First-principles data

Q: What does r²SCAN give for Be2Ho2O7Si (P-42_1m, no. 113) (remark: 4f levels left out)?
A: The theoretical bandgap energy is 5.83 eV.

Q: What does DD-r²SCANH with spin-orbit coupling give for defect chalcopyrite Ga2HgS4?
A: The theoretical bandgap energy is 3.02 eV.
In the lab, it shows a band gap of 2.84 eV (300 K, same data interpreted as direct gap, unpolarized, optical measurements).

Q: What does HSE give for C3In2N6 (R-3c, no. 167)?
A: The theoretical bandgap energy is 3.38 eV.

Task: estimate the r²SCAN result for RaSrTi2O6 (I4mm).
Answer: theoretical bandgap energy 2.27 eV

Q: What does rev-vdW-DF2 give for I3Pb2Pr4 (P-3m1, no. 164) (remark: 4f levels left out)?
A: The theoretical bandgap energy is 0.00 eV.

Task: estimate the HSE result for Ge2LiN3 (Cmc2_1, no. 36).
Answer: theoretical bandgap energy 4.16 eV
Experimentally, it has a band gap of 4.16 eV.

Task: estimate the HSEsol result for schafarzikite-type O4Sb2Zn.
Answer: theoretical bandgap energy 3.50 eV

Task: estimate the HSE result for Ag6F12Tl (R-3, no. 148).
Answer: theoretical bandgap energy 0.34 eV

Task: estimate the r²SCAN result for BaGa3LaO7 (Cmm2, no. 35).
Answer: theoretical bandgap energy 4.05 eV

Task: estimate the DD-RSH-CAM with spin-orbit coupling result for BaLu2O4 (Pnma, no. 62).
Answer: theoretical bandgap energy 6.00 eV

Task: estimate the rev-vdW-DF2 result for CNb2 (P-3m1, no. 164).
Answer: theoretical bandgap energy 0.00 eV
Measurements on NbC0.5 (alloy, orthorhombic) find a band gap of 0 eV (a metal, no gap).

Task: estimate the HSE result for NdCd4O(BO3)3 (Cm) (remark: 4f levels left out).
Answer: theoretical bandgap energy 3.65 eV

Q: What does HSE give for Ga3N3OZn (P1, no. 1)?
A: The theoretical bandgap energy is 2.61 eV.

Task: estimate the DD-r²SCANH with spin-orbit coupling result for Hf2O6Ti (P4_2/mnm, no. 136).
Answer: theoretical bandgap energy 4.85 eV

Task: estimate the HSE result for AlS (P63/mmc).
Answer: theoretical bandgap energy 2.26 eV

Q: What does G0W0 with spin-orbit coupling give for CdHgSSe (R3m, no. 160)?
A: The theoretical bandgap energy is 0.49 eV.

Q: What does HSE give for orthorhombic GeMgN2?
A: The theoretical bandgap energy is 4.14 eV.
When GeMgN2 (Pna21) is measured, the band gap is 4.28 eV (film, optical transmittance).

Task: estimate the HSEsol result for cubic CaF6Zr.
Answer: theoretical bandgap energy 9.38 eV

Q: What does HSE give for LaZn2PN4 (I-42m)?
A: The theoretical bandgap energy is 3.27 eV.

Q: What does HSEsol give for InSbTe3 (R3m, no. 160)?
A: The theoretical bandgap energy is 0.72 eV.

Q: What does r²SCAN give for LiBa3Ti5Ta3O21 (Cmc21)?
A: The theoretical bandgap energy is 2.77 eV.

Q: What does r²SCAN give for MgCd4O5 (I-4)?
A: The theoretical bandgap energy is 0.68 eV.

Q: What does HSE give for CuMg30AlO32 (P4/mmm)?
A: The theoretical bandgap energy is 3.57 eV.

Task: estimate the evGW0 result for O10SnTi4 (P-1, no. 2).
Answer: theoretical bandgap energy 3.90 eV